We ran Stillinger-Weber (force field) on Hg2Cd3S4Se (R3m) and found that its bulk modulus is 61 GPa.
We ran PBE0 on CrVO3 (R32) (biaxially strained by +2% in the (0001) plane) and found that its largest spin moment on one atom is 2.858 μB.
We ran DFT (PBE) on HfZr2TiO8 (I-42m) (+1.6% uniaxial strain along [001]) and found that its hole mass (harmonic mean over directions) is 1.719 m_e, its energy relative to the unstrained cell is 2.012 meV/atom and its uniaxial stress, positive in tension is 3.687 GPa.
We ran revTPSS on SnGe7 (R3m) and found that its density of states within about 0.2 eV of the Fermi level is 0.048 states/eV per atom.
We ran DFT (PBE) on aluminium antimonide (Cmcm) (remark: doubtful: it relaxed to a cell whose proportions differ from the given one's by over 8%) and found that its density of states within about 0.2 eV of the Fermi level is 0.393 states/eV per atom, its mean Fermi velocity is 7.586 10⁵ m/s and its energy relative to the zinc blende structure is 196.5 meV/atom.
When an ultrathin sheet of SnReS2Se2 is calculated with DFT (LDA), the work function is 5.40 eV.
In experiments on unstrained C (Fd-3m), the volume is 5.67 Å³/atom (323 K, diffraction). We ran SCC-DFTB (tight binding) on cubic diamond (carbon) (biaxially strained by +0.5% in the (001) plane) and found that its volume is 5.7 Å³ per atom.
When InGa2Al3As6 (Cm) (biaxially strained by -1% in the (001) plane) is calculated with DFT (PBEsol), the lattice constant a is 20.92 Å, the lattice constant b is 4.028 Å, the lattice constant c is 7.063 Å, the density is 4.635 g/cm³, the mean distance to the nearest neighbour is 2.458 Å and the shortest distance from Ga to its first shell of neighbours is 2.444 Å.
When Ta2N2PCl (Pc) (biaxially strained by +2% in the (010) plane) is calculated with DFT (PBE), the density of states within about 0.4 eV of the Fermi level is 0.276 states/eV per atom, the energy relative to the unstrained cell is 9.206 meV/atom and the mean in-plane stress, positive in tension is 5.035 GPa.
Measurements on BN (F-43m) find a volume of 5.91 Å³/atom (diffraction). We ran DFT (LDA) on BN (F-43m) and found that its volume is 5.8 Å³ per atom.
When Mo2Re2SSe7 (P3m1) is calculated with rev-vdW-DF2, the volume is 19.8 Å³ per atom.
We ran DFT (PBEsol) on GaBSb2 (P3m1) and found that its lowest optical phonon at the zone centre (negative if imaginary) is 48.51 cm⁻¹.